GGA-PBEsol gives NiB<sub>4</sub> in R-3m (biaxial ε<sub>∥</sub> = -1%, (0001) plane) a lowest zone-center optical phonon frequency (negative if imaginary) of 295.9 cm⁻¹. In experiments on unstrained SnS2 (P-3m1), the electronic permittivity is 7.6 (in the basal plane) and the refractive index is 2.85 (in the basal plane). r²SCAN+D3(BJ) gives tin disulfide in Fd-3m ([001]–[110] shear strain: +5.4%) a lowest zone-center optical phonon frequency (negative if imaginary) of 60.12 cm⁻¹, an orientationally averaged electronic relative permittivity ε<sub>r</sub>,∞ of 6.486 and a polarization-averaged long-wavelength refractive index of 2.547. HISS+SOC gives HfW in Fd-3m a lowest zone-center optical phonon frequency (negative if imaginary) of 101.5 cm⁻¹. HSE gives NaSeO4 in P-1 a lowest zone-center optical phonon frequency (negative if imaginary) of 79.70 cm⁻¹.